Computed values

Ni3Al (I4/mmm) by LDA => ΔH$_f$ -0.44 eV per atom [lab value: Ni3Al (Pm-3m): formation enthalpy -153.1 kJ/mol]
tetragonal Ag$_2$CuAsTe$_4$ (I$\bar{4}$), -1% biaxial strain in the (110) plane by HSE => average volume per atom 29.6 A^3/atom
tetragonal MoCr$_7$ (I4/mmm) by GGA-PBEsol => D(E) averaged from about 0.2 eV below to about 0.2 eV above E$_F$ 0.724 states/eV per atom
ScGe2 (Cmcm), +2% biaxial strain in the (001) plane, other dimensions held by HSE => computed electronic band gap 0.00 eV [lab value: unstrained ScGe2 (Cmcm): band gap 0 eV (a metal, no gap)]
rhombohedral AuIrSe$_2$ (R$\bar{3}$m) by GGA-PBEsol => electron effective mass m* 0.28 m_e
Ba2AgAuP2 (P-6m2), on the lattice of Ba2AgAuAs2 by r2SCAN+SOC => D(E) averaged from about 0.2 eV below to about 0.2 eV above E$_F$ 0.022 states/eV per atom
cubic CoSn$_2$ (Fm$\bar{3}$m), +0.5% biaxial strain in the (001) plane by WC => average volume per atom 19.3 A^3/atom [lab value: unstrained CoSn2 (I4/mcm): volume 18.42 Å³/atom (diffraction)]
Mg2ScPd2 (C2/m), -0.8% uniaxial strain along [001] by HSE (remark: without LO-TO splitting) => highest optical phonon frequency at Γ 276 1/cm
trigonal YCuTe$_2$ (P3m1) by LDA => computed electronic band gap 0.36 eV [lab value: YCuTe2 (low-temperature trigonal, P-3m1): band gap 0.6 eV (ceramic)]
KRb2TeF (P4/mmm) by GGA-PBEsol => low-frequency dielectric constant 10.8
cubic ordered Ge$_{0.5}$Si$_{2.5}$N$_4$ (F$\bar{4}$3m), at 6 GPa by evGW0@r2SCAN => computed electronic band gap 5.25 eV
Ta2NbAsP2 (Amm2) by TM => average volume per atom 16.1 A^3/atom